- Sc₄Pt₂PdLi in R3̄m, using the Sc₄Pt₂PdCu cell parameters: PBEsol density of states N(E) averaged over approximately E_F ± 0.2 eV 0.805 states/eV per atom
- HfZr2S5Te in P1, +2% biaxial strain in the (001) plane, other dimensions held: HSE06+D3 calculated smallest direct gap 1.985 eV, direction-averaged hole mass m_h (harmonic mean) 0.498 m_e, strain energy 8.302 meV per atom, direction-averaged in-plane stress σ_ip (positive for tension) 2.664 GPa
- CaF₂ in Fm3̄m: mBJ electron band mass 3.34 m_e
- La₂Sc₄As₂S in Cm: r2SCAN minimum first-shell distance around Sc 2.534 Å, d_max from Sc to its first coordination shell 3.011 Å
- WNb in Cmmm: vdW-DF-cx formation energy from the elements -0.06 eV/atom
- Ga₇NAs₆ in R3m: PET-OMat-S (machine-learned potential) (remark: without LO-TO splitting) highest Γ-point phonon frequency 549 cm-1
- Nb₂Fe₃Ni in R3̄m, magnetic ordering: UUD: r2SCAN density of states N(E) averaged over approximately E_F ± 0.2 eV 1.163 states/eV per atom, DOS spin polarization near E_F 10.04 %, largest local magnetic moment (spin contribution) 2.246 μB
- Ge₃Si₆C in Imm2: optB86b-vdW (remark: doubtful: the gap is so narrow that the bands may be crossed or inverted) calculated smallest direct gap 0.085 eV
- InGa₄Al₂Sb₇ in R3m, (0001) in-plane biaxial strain of -4.5%: r2SCAN cell parameter a 4.194 Å, c-axis length 77.08 Å, density ρ 5.515 g/cc, average nearest-neighbor distance 2.615 Å, minimum first-shell distance around In 2.712 Å, d_max from In to its first coordination shell 2.807 Å
- Mg₃Al₂O₆ in R3m: rigid-ion Morse (force field) average volume per atom 10.5 A^3/atom
- FeNi₆Cu in P4/mmm: LDA density of states N(E) averaged over approximately E_F ± 0.2 eV 0.944 states/eV per atom, DOS spin polarization near E_F -62.72 %, modulus of rigidity (Hill average) 107.3 GPa, polycrystalline Young's modulus (Hill) 280.7 GPa, C11 328.2 GPa, C12 200.0 GPa
- MoWIr₂Co₄ in Amm2: r2SCAN net spin moment 0.47 μB per atom
- Pb₂SnMgTe₄ in R3̄m: SevenNet-0 (machine-learned potential) formation energy from the elements -0.50 eV/atom
- NaHgF₃ in R3c: B3PW91 calculated smallest direct gap 3.526 eV
- Sn₃SeTe₂ in P3̄m1, P3̄m1 site ordering, fraction of unlike pairs = 33%: SOGGA average volume per atom 28.8 A^3/atom
- CdZnSSe in P6₃mc, (101̄0) in-plane biaxial strain of +1%: PBEsol+U calculated smallest direct gap 1.050 eV; vs measured: Cd0.5Zn0.5S0.5Se0.5 (wurtzite, P63mc): band gap = 2.45 eV (film, 300 K, optical transmission)